Ti₃Mo₃Co₇ (No. 160)
functional: r2SCAN meta-GGA
average DOS within approximately ±0.4 eV of the Fermi level: 1.127 states/eV per atom

HgPdSi₂ (No. 63)
functional: optB88-vdW
cell volume per atom: 18.5 Å³/atom

BaSnNb₂O₆ (No. 123)
functional: GGA-PBEsol
average DOS within approximately ±0.2 eV of the Fermi level: 0.307 states/eV per atom

GeSiO₄ (No. 20)
functional: PBE+D3(BJ)
computed band-gap energy: 4.04 eV

MgIr₂O₄ (No. 227)
functional: HSE06@PBE
computed band-gap energy: 2.73 eV

TaSF2 (P4/mmm), +2% biaxial strain in the (001) plane
functional: GGA-PBE
average DOS within approximately ±0.2 eV of the Fermi level: 0.497 states/eV per atom
mean carrier speed at the Fermi energy: 4.765 10⁵ m/s

NiHf2 (Fm-3m)
functional: r2SCAN meta-GGA
cell volume per atom: 19.7 Å³/atom
measured: NiHf2 (I4/mcm): volume = 17.95 Å³/atom (diffraction)

HfZr2TiO8 (C222), +0.8% uniaxial strain along [001]
functional: GGA-PBEsol
wavenumber of the lowest-lying optical phonon at the Brillouin zone centre (negative if imaginary): 94.12 cm^-1

BaCaTi2O6 (Imm2), on the lattice of BaSrTi2O6
functional: GGA-PBEsol
nearest-neighbor distance averaged over all atoms: 2.025 angstrom
⟨d_NN⟩ (Ca site, 12-fold coordination): 2.815 angstrom

Mg₆MnZnO₈ (No. 123)
functional: PBE+U
magnetic moment: 0.31 μ_B/atom

α-Ti, +1.5% equibiaxial strain in (0001)
functional: PET-MAD-S 1.6 (machine-learned potential)
wavenumber of the lowest-lying optical phonon at the Brillouin zone centre (negative if imaginary): 113.3 cm^-1

PbSi₅N₈ (No. 166)
functional: GGA-PBE
ρ: 5.673 g/cc
nearest-neighbor distance averaged over all atoms: 1.870 angstrom
unit cell dimension a: 5.691 angstrom
c: 14.39 angstrom
⟨d_NN⟩ (Pb site, 6-fold coordination): 2.152 angstrom

Cd₆SSe₂Te₃ (No. 8), -0.75% equibiaxial strain in (001)
functional: GGA-PBE
maximum first-shell bond length around sulfur: 2.646 angstrom
lattice strain perpendicular to the (001) planes: 0.856 %

MgZnGe₂O₆ (No. 146), +4.5% equibiaxial strain in (0001)
functional: GGA-PBEsol
cell volume per atom: 10.5 Å³/atom

AlPN₂ (No. 187)
functional: PBEsol+D3(BJ)
remark: doubtful
mean carrier speed at the Fermi energy: 5.030 10⁵ m/s

MoOsHgZn (No. 99), at p = 8 GPa
functional: GGA-PBEsol
average DOS within approximately ±0.2 eV of the Fermi level: 0.727 states/eV per atom
mean carrier speed at the Fermi energy: 4.564 10⁵ m/s